FeSO4 in Pmn21 by LDA+U (remark: not the ground state) -> largest on-site spin moment 3.801 μB; vs lab value: FeSO4 (orthorhombic, Cmcm): ordered moment = 4.1 μB (for Fe, 4.2 K)
Na3CoO2 in P42/mnm, #136 by PBEsol -> largest on-site spin moment 1.639 μB
Ba2MnS3 in Pnma, #62 by r2SCAN+rVV10 (remark: not the ground state) -> largest on-site spin moment 4.315 μB; vs lab value: ordered moment = 3.38 μB (orthorhombic Pnma, single crystal, for Mn, 4 K, single-crystal neutron diffraction)
Cs2PuCl6 in P-3m1, #164, S at the Cl position (SCl), 1 in 18 by r2SCAN (remark: doubtful: the cells may be in different spin or electronic states, so their differences needn't come from the stated change) -> largest on-site spin moment 4.102 μB
KFeMo2O8 in P-3m1, (10-10) surface, 4.9 Å film by PBEsol -> largest on-site spin moment 1.043 μB
Al3BN2P2 in P-4m2, #115, neutral vacant N site (VN), 64-atom cell by HSE06 (remark: doubtful: the result may have an error that comes from the set-up or the analysis) -> largest on-site spin moment 0.065 μB
LaNiO6I in P312 by r2SCAN -> largest on-site spin moment 1.675 μB
Mn2Ta2O7 in C2/m, #12 by r2SCAN (remark: not the ground state) -> largest on-site spin moment 4.313 μB
TaTi2O6(0 0 1) surface in P42/mnm, #136, 17.9 Å film by r2SCAN -> largest on-site spin moment 0.487 μB
wolframite-type ScTaO4 in P2/c, #13, Mo at the Ta position (MoTa), 1 in 4 by PBEsol (remark: doubtful: two programs disagree under PBEsol) -> largest on-site spin moment 0.769 μB
Cu2MnSiS4(1 0 0) surface in I-42m, #121, 5.3 Å film by HSE06 -> largest on-site spin moment 4.207 μB
weberite Na2NiFeF7 by r2SCAN+rVV10 (remark: not the ground state) -> largest on-site spin moment 4.173 μB; vs lab value: ordered moment = 4.93 μB (for Fe, 4.2 K, neutron powder diffraction)
HfZrTiS6, Cl at the S position (ClS) (next to 2 Hf and 1 Zr) in a sheet, 5.56% Cl by HSE06 (remark: doubtful: the run may have ended in a false, metastable or unconverged electronic or spin state) -> largest on-site spin moment 0.792 μB
BiCrS3 in P-1, #2 by r2SCAN+rVV10 -> largest on-site spin moment 2.960 μB
CaIr2O6 in P-31m, (10-11) surface, 6.6 Å film by r2SCAN+D3(BJ)-ATM -> largest on-site spin moment 0.875 μB
FeCoNi2 in P-3m1, #164 by HISS (remark: doubtful: the run may have ended in a false, metastable or unconverged electronic or spin state) -> largest on-site spin moment 3.187 μB
double perovskite Sr2AlTaO6 in Fm-3m, #225, Zn at the Ta position (ZnTa), 1 in 4 by WC -> largest on-site spin moment 0.280 μB
Ga2MnWO8(1 0 0) surface in Cmmm, #65, 9.5 Å film by PBEsol -> largest on-site spin moment 3.054 μB
BaMnN3(1 0 0) surface in Cmcm, #63, 6.2 Å film by HSE03 (remark: doubtful: the cells may differ in a second way, such as a distortion that only some of them made, so their differences needn't come from the stated change) -> largest on-site spin moment 2.231 μB
U4Te3O4 in I4/mmm, #139 by HSE06 -> largest on-site spin moment 2.452 μB
LiPVO4F in P-1 by TASK (remark: doubtful: differences from other cells or methods may come from unequal k-meshes, smearings or other settings) -> largest on-site spin moment 1.983 μB
SrRuCoO6 in P312, #149 by HSE06 -> largest on-site spin moment 0.804 μB
Cu2Te2O5Cl2 in P-4, #81 by r2SCAN (remark: not the ground state) -> largest on-site spin moment 0.659 μB; vs lab value: ordered moment = 0.67 μB (single crystal, for Cu, 1.5 K, single-crystal neutron diffraction)
SrCaRuCuO6 in R3 by PBEsol+SOC -> largest on-site spin moment 1.054 μB, largest magnitude of the atomic orbital moment μ_L 0.054 μB
CrAlSe3 in P21/m, #11, two-dimensional crystal, 2 layers by rVV10 -> largest on-site spin moment 2.938 μB
CdI2-type VBr2 in P-3m1, sheet, 1 layer by r2SCAN+D3(BJ)+SOC (remark: not the ground state) -> largest on-site spin moment 2.687 μB, largest magnitude of the atomic orbital moment μ_L 0.008 μB
RbKTlFeO4 in I-4, #82 by r2SCAN (remark: not the ground state) -> largest on-site spin moment 3.937 μB, K2TlFeO4–Rb2TlFeO4 mixing energy (I-4 endmembers as reference) 10.71 meV/atom
hexagonal Gd2O2S in P-3m1, #164 by HISS -> largest on-site spin moment 6.930 μB; vs lab value: ordered moment = 6.78 μB (powder, for Gd, 1.8 K, magnetisation plateau above 12 T)
6H-BaRuO3 in P63/mmc, Mn substituting for Ru (site 2 of 2), 1 in 6 by r2SCAN+rVV10 -> largest on-site spin moment 2.543 μB
Fr2NaTlF6 in Fm-3m, #225, neutral vacant Fr site (VFr), 40-atom cell by r2SCAN (remark: doubtful: the cell's symmetry or starting geometry may have kept it from a lower structure) -> largest on-site spin moment 0.041 μB
WV2O6(0 0 1) surface in P42/mnm, #136, 8.6 Å film by HSE06 -> largest on-site spin moment 1.579 μB
Ba2CaSnSe4 in P2/m, Ag substituting for Sn, 1 in 4 by r2SCAN+D3(BJ) -> largest on-site spin moment 0.089 μB